Computed values

When PdNi₂CoIn₂ (Cmmm, no. 65) (in the unit cell of PdNi₂AgIn₂) is calculated with r2SCAN, the mean density of states in a window of roughly ±0.2 eV centred on EF is 0.657 states/eV per atom, the spin polarization near EF is -37.97 % and the largest atomic spin magnetic moment is 2.425 μB. When Mg8SSe7 (P3m1) is calculated with HSE06, the cell parameter a is 4.196 angstrom, the unit-cell parameter c is 27.03 angstrom, the ρ_calc is 3.139 g/cc and the average nearest-neighbor distance is 2.545 angstrom. When CrCoNi6 (I4/mmm) is calculated with PET-OMat-S (machine-learned potential), the formation energy is 0.02 eV per atom. We ran optB88-vdW on CSe2 (P42/mnm) (at 3 GPa) (remark: without LO-TO splitting) and found that its highest-frequency Γ mode without LO–TO splitting is 1240 cm⁻¹. When NbW₂Mo₃Co₇ (R3m, no. 160) is calculated with PET-OMat-S (machine-learned potential), the formation energy is -0.04 eV per atom. We ran r2SCAN on TiFe₂AlO₆ (P4/mmm, no. 123) and found that its ρ_calc is 4.604 g/cc, its average nearest-neighbor distance is 2.005 angstrom, its cell parameter a is 5.232 angstrom, its unit-cell parameter c is 3.723 angstrom and its average Ti-site bond length (12 nearest neighbors) is 2.614 angstrom. When Mo₃SSe₅ (Cm, no. 8) is calculated with MACE-MPA-0+D3(BJ) (machine-learned potential), the formation energy is -0.75 eV per atom. When TlYbS₂ (P6₃/mmc, no. 194) is calculated with HSE06 (remark: doubtful: two programs disagree under PBEsol; 4f levels left out), the calculated bandgap energy is 1.82 eV. We ran BLYP on Al₄AsSb₃ (R3m, no. 160) and found that its mean atomic volume is 30.2 Å³/atom. We ran LDA on MoCo₃ (P4/mmm, no. 123) and found that its magnetic moment per atom is 0.80 μB per atom. We ran PBEsol on NpFe₂Si₂ (I4/mmm, no. 139) (+3% (001) biaxial strain) (remark: without LO-TO splitting) and found that its highest-frequency Γ mode without LO–TO splitting is 431 cm⁻¹. When cubic strontium tin oxide (-1.5% (111) biaxial strain) is calculated with GLLB-SC, the effective mass of electrons is 0.26 m_0. We ran HSE06 on Ga₇As₆Sb (R3m, no. 160) and found that its calculated direct band gap is 0.460 eV. When HfW2Se4Te2 (P3m1) is calculated with rVV10, the formation energy is -0.40 eV per atom. When ScZr2Au3Al3 (Amm2) (+1% biaxial strain in the (001) plane) is calculated with HSE06, the mean density of states in a window of roughly ±0.2 eV centred on EF is 0.323 states/eV per atom, the strain energy is 2.550 meV/atom and the ⟨σ∥⟩ (tension positive) is 2.175 GPa. We ran rVV10 on La2SeO5 (Aem2) and found that its effective mass of electrons is 2.50 m_0. We ran rVV10 on HfRh₄In₂Si (P4/mmm, no. 123) (+1% (001) biaxial strain) and found that its mean density of states in a window of roughly ±0.2 eV centred on EF is 0.556 states/eV per atom. When YGeNO₂ (I2₁2₁2₁, no. 24) is calculated with MACE-MPA-0 (machine-learned potential), the bulk modulus is 175 GPa. We ran rev-vdW-DF2 on TiAg (P4/mmm, no. 123) and found that its elastic stiffness coefficient c13 is 97.07 GPa, its elastic stiffness coefficient c33 is 178.4 GPa, its elastic stiffness coefficient c44 is 69.55 GPa, its Voigt-Reuss-Hill Poisson ratio ν_VRH is 0.360, its vL (polycrystal) is 4.662 km/s and its aggregate shear-wave velocity VS is 2.182 km/s. When Cd6S5Te (R3) (+1% uniaxial strain along [1-100]) is calculated with HSE06, the mean atomic volume is 27.1 Å³/atom. When C₆H₁₆O₁₄ (P1̄, no. 2) (at p = 0.5 GPa) is calculated with r²SCAN+D3(BJ), the mean atomic volume is 7.1 Å³/atom. As measured, C6H16O14 (P-1) at ambient pressure has a volume of 7.50 Å³/atom (295 K, diffraction). We ran PBEsol on Li₂Ti₇Nb₆O₃₀ (P3, no. 143) and found that its mean atomic volume is 11.8 Å³/atom. We ran HSE06 on Ta7Co (Pm-3) (+1.5% biaxial strain in the (001) plane) and found that its mean density of states in a window of roughly ±0.2 eV centred on EF is 0.593 states/eV per atom. We ran r2SCAN on In₂CoSn (P6₃/mmc, no. 194) (remark: doubtful) and found that its mean atomic volume is 20.7 Å³/atom. When CBrN (Pmmn, no. 59) (at p = 1.5 GPa) is calculated with r²SCAN+D3(BJ) (remark: doubtful), the effective mass of electrons is 0.82 m_0. When Zn5HgSiO8 (Immm) is calculated with TM (remark: doubtful: it includes the strain energy of another functional's geometry), the formation energy is -1.46 eV per atom. We ran r2SCAN on infinite-layer SrCuO₂ (P4/mmm, no. 123) (at p = 4 GPa) and found that its cell parameter a is 3.878 angstrom, its unit-cell parameter c is 3.390 angstrom, its ρ_calc is 5.966 g/cc, its average nearest-neighbor distance is 2.098 angstrom, its minimum distance from O to its nearest neighbors is 1.939 angstrom and its d_max from O to its first coordination shell is 1.939 angstrom. In the lab, SrCuO2 (Cmcm) at ambient pressure shows a density of 5.32 g/cm³ (single crystal, X-ray density). In the lab, SrCuO2 (tetragonal, P4/mmm) at ambient pressure shows a = 3.93, c = 3.43 Å. When Lu₂CoCuO₆ (R3̄, no. 148) is calculated with HSE06, the magnetic moment per atom is 0.20 μB per atom. When Mg₃Ga₂O₆ (R3m, no. 160) (in the unit cell of Mg₃In₂O₆) is calculated with HSE06, the effective mass of electrons is 0.29 m_0. We ran r²SCAN+SOC on Na₂Ag₂GeSn (P6̄m2, no. 187) and found that its mean atomic volume is 20.8 Å³/atom. When C₂H₉N₁₁O₈ (C2/c, no. 15) (at p = 0.5 GPa) is calculated with HSE06+D3(BJ), the calculated bandgap energy is 4.63 eV. We ran BLYP on Cu₆In₂BiSb (P6̄m2, no. 187) and found that its calculated bandgap energy is 0.00 eV.